Task: estimate the HSE06+D3(BJ) result for Al2Ga2S3Te3 (space group Cm, no. 8) (remark: doubtful).
Answer: electron band mass 0.42 mₑ

Task: estimate the MACE-MPA-0 (machine-learned potential) result for AsBa2 (space group I4/mmm, no. 139) ((100)-plane biaxial strain: +3%).
Answer: strain energy 12.45 meV per atom and average in-plane normal stress (+ tensile, − compressive) 1.644 GPa

Q: What does DFT (r2SCAN) give for La3SSc (space group Pm-3m, no. 221)?
A: The unit cell dimension a is 5.578 angstrom, the theoretical density is 4.724 g/cm3, the mean distance to the closest neighbouring atom is 3.020 angstrom and the average distance between S and its 6 nearest neighbours is 2.789 angstrom.

Task: estimate the DFT (LDA) result for AlAuZr (space group P63/mmc, no. 194) (+3% [11-20] uniaxial strain).
Answer: calculated VBM–CBM gap 0.00 eV

Q: What does PET-MAD-S 1.6+D3(BJ) (machine-learned potential) give for BrTeY (space group Pmmn, no. 59) ((001)-plane biaxial strain: +1%)?
A: The frequency of the lowest Γ-point optical mode (negative values denote imaginary frequencies) is 45.45 cm-1.

Q: What does PET-OMAD-S (machine-learned potential) give for Cu2MgRh (space group I-4m2, no. 119)?
A: The elastic tensor component C44 is 80.30 GPa, the ν_VRH is 0.342, the longitudinal wave speed cL in a polycrystal is 4.988 km s⁻¹, the polycrystalline transverse sound velocity is 2.447 km s⁻¹ and the Debye temperature (elastic) is 346.7 K.

Q: What does RS-DDH give for AsIn3S3 (space group Cm, no. 8) (+1.5% [001] uniaxial strain)?
A: The calculated minimum direct band gap is 1.290 eV.

Task: estimate the DFT (PBEsol) result for zinc-blende BeSe (space group F-43m).
Answer: cell volume per atom 16.9 A^3/atom

Q: What does hybrid DFT (HSE06) give for FeGe2PdSr (space group F222, no. 22) (remark: doubtful: the cell isn't fully relaxed)?
A: The calculated VBM–CBM gap is 0.00 eV.

Task: estimate the TPSS result for AgGa2Mg6 (space group P-62m, no. 189).
Answer: D(E) averaged from about 0.2 eV below to about 0.2 eV above EF 0.360 states/eV per atom

Task: estimate the PET-OMat-S (machine-learned potential) result for Cu3Nb (space group P63/mmc, no. 194).
Answer: cell volume per atom 13.6 A^3/atom

Task: estimate the DFT (PBEsol) result for NOTa (space group I41md, no. 109) (remark: without LO-TO splitting).
Answer: highest phonon wavenumber at q = 0 (without LO–TO splitting) 780 cm-1
In experiments on NOTa (P21/c), the highest zone-centre phonon is 835 cm⁻¹ (powder, Raman at ambient conditions).

Task: estimate the MACE-MPA-0+D3(BJ) (machine-learned potential) result for CaOCl (space group C2/m).
Answer: cell volume per atom 19.4 A^3/atom

Q: What does rev-vdW-DF2 give for SnGeP2 (space group I-42d)?
A: The frequency of the lowest Γ-point optical mode (negative values denote imaginary frequencies) is 58.51 cm-1.

Q: What does DFT (r2SCAN) give for ordered CdS0.8Se0.2 (space group Imm2, no. 44) (remark: without LO-TO splitting)?
A: The highest phonon wavenumber at q = 0 (without LO–TO splitting) is 291 cm-1.

Q: What does DFT (r2SCAN) give for NbO8P2Pb (space group C2/m, no. 12) (keeping the BaNbP2O8 lattice) (remark: without LO-TO splitting)?
A: The highest phonon wavenumber at q = 0 (without LO–TO splitting) is 1150 cm-1.